GGA-PBE gives Ruddlesden–Popper Sr<sub>3</sub>Ti<sub>2</sub>O<sub>7</sub> (space group I4/mmm) (ε<sub>biax</sub> = -1% in the (001) plane) a hole mass (harmonic mean over directions) of 1.427 m_e, an energy relative to the unstrained cell of 2.475 meV/atom and a mean in-plane stress, positive in tension of -2.956 GPa. CHGNet 0.3.0 (machine-learned potential) gives Cu2MnSnSe4 (space group Pmm2) a volume of 24 Å³/atom. PBE0@PBE predicts that rhombohedral perovskite potassium metaniobate has a computed band gap of 5.0 eV. DFT-LDA predicts that Mn3AlGe (space group Pm-3m) (at 10 GPa) (remark: doubtful) has a volume of 15 Å³/atom. GGA-PBE gives Ge2 O8 Si1 Sn1 (space group P-1) a hole mass (harmonic mean over directions) of 1.407 m_e. PBE+D3(BJ) predicts that Mo1 Se3 Ta1 Te1 (space group P3m1) has a density of 8.215 g/cm³, a mean distance to the nearest neighbour of 2.597 Å, a lattice constant a of 3.401 Å, a lattice constant c of 12.95 Å and a mean distance from the Ta site to its 6 nearest neighbours of 2.674 Å. r²SCAN gives In3Cu5O4 (space group Cm) (-3% biaxial strain in the (010) plane) an energy relative to the unstrained cell of 8.433 meV/atom and a mean in-plane stress, positive in tension of -2.638 GPa. optB88-vdW predicts that Ag1 F3 Rb1 (space group I4/mcm) has a computed band gap of 0.0 eV. PET-OMAD-S (machine-learned potential) predicts that a sheet of Sn3Se5S (+2% biaxial strain in its plane) has an energy relative to the unstrained cell of 7.593 meV/atom and a mean in-plane stress, positive in tension of 1.407 N/m. GGA-PBEsol predicts that ilmenite-type manganese metagermanate (space group R-3) (+2.4% (0001) biaxial strain, out-of-plane dimension fixed) has a magnetic moment of 0.0 μB/atom. PET-OMAD-S (machine-learned potential) gives Mg4 S1 Se2 Te1 (space group Amm2) a volume of 27 Å³/atom. PET-OMAD-S (machine-learned potential) predicts that Al4 As1 N1 P2 (space group Amm2) (at 8 GPa) has a volume of 17 Å³/atom. DFT-LDA predicts that bridgmanite (MgSiO3) (space group Pnma) has a volume of 8 Å³/atom. Measurements on it find a volume of 8.14 Å³/atom (298 K, diffraction). r²SCAN predicts that C1 Ge1 Pb1 Sn1 (space group Pmm2) has a density of states within about 0.2 eV of the Fermi level of 0.311 states/eV per atom and a mean Fermi velocity of 6.677 10⁵ m/s. GGA-PBE gives rhombohedral LaFeO3 (space group R-3c) (-1.5% biaxial strain in the (0001) plane) a hole mass (harmonic mean over directions) of 0.577 m_e, a largest spin moment on one atom of 3.701 μB, an energy relative to the unstrained cell of 6.009 meV/atom and a mean in-plane stress, positive in tension of -5.043 GPa. When unstrained LaFeO3 (Pnma) is measured, the ordered moment is 4 μB (for Fe, 290 K, neutron powder diffraction). HSE predicts that Al4 Ga1 In3 O12 (space group R3) (at 20 GPa) has a computed band gap of 4.9 eV. r²SCAN gives F6 In1 K1 Na2 (space group Fm-3m) (remark: doubtful) a hole mass (harmonic mean over directions) of 2.001 m_e. AM05 predicts that Au1 Ga1 Sc1 (space group P6<sub>3</sub>mc) (ε<sub>biax</sub> = +1.6% in the (0001) plane) has a density of states within about 0.2 eV of the Fermi level of 0.694 states/eV per atom. GGA-PBEsol gives Co3 Mn2 Ni3 (space group Pmm2) a volume of 10 Å³/atom. GGA-PBEsol predicts that I6 Pb2 Rb1 Tl1 (space group P4/mmm) (remark: without LO-TO splitting) has a highest zone-center phonon of 123 cm-1. SevenNet-l3i5+D3(BJ) (machine-learned potential) predicts that Cd3In2SnO8 (space group Cm) has a formation energy of -1.3 eV/atom. GGA-PBEsol gives B6 Mo5 (space group Cmmm) (ε<sub>biax</sub> = +3% in the (010) plane) a lattice constant a of 3.158 Å, a lattice constant b of 21.80 Å, a lattice constant c of 3.226 Å, a density of 8.141 g/cm³, a mean distance to the nearest neighbour of 2.060 Å and a shortest distance from Mo to its first shell of neighbours of 2.285 Å. LAK predicts that Li1 Na1 S6 Ta2 (space group Cmmm) has a density of states within about 0.2 eV of the Fermi level of 0.108 states/eV per atom. HSE06@PBE gives Ga1 Na1 S2 (space group I4/mcm) a computed smallest direct gap of 3.743 eV.